1. Ca2CuGe2 (C2/m), +0.5% uniaxial strain along [100]: r²SCAN average volume per atom 21 Å³/atom
2. Lu2O3 (Cmcm): r²SCAN average volume per atom 13 Å³/atom [measured: Lu2O3 (I213): volume = 14.02 Å³/atom (diffraction)]
3. monoclinic Hg3BiI3 (Pm), -3% axial strain in the [010] direction: r²SCAN average volume per atom 41 Å³/atom
4. rhombohedral CrMnCo4Al2 (R-3m): PET-OMat-S (machine-learned potential) lowest zone-centre optic mode frequency (negative when imaginary) 158.1 cm-1
5. orthorhombic PbSnS2 (Amm2): DFT-LDA (remark: doubtful: it includes the strain energy of another functional's geometry) formation energy from the elements -0.6 eV atom⁻¹
6. hexagonal Mn3Se4 (P6_3/m), AFM, alternating (0001) planes: r²SCAN DOS near E_F (about ±0.4 eV) 0.487 states/eV per atom, maximum local spin moment 4.020 μB, energy relative to the FM-initialized state -10.60 meV per Mn atom
7. BaCuSi (P63/mmc): MACE-MPA-0 (machine-learned potential) formation energy from the elements -0.3 eV atom⁻¹
8. rhombohedral In4Ga3P3As4 (R3m), under 4.5 GPa: revPBE0 calculated minimum direct band gap 1.733 eV
9. rock-salt ScN (Fm-3m), -0.75% biaxial strain in the (110) plane: TPSS DOS near E_F (about ±0.2 eV) 0.024 states/eV per atom
10. ε-Ni3N, +1% axial strain in the [1-100] direction: GGA-PBEsol calculated electronic band gap 0.0 eV
11. Ga (R-3m): WC (remark: doubtful) average Fermi velocity 12.66 10⁵ m/s
12. orthorhombic Pd3Ag2Bi (Cmmm): GGA-PBEsol formation energy from the elements -0.1 eV atom⁻¹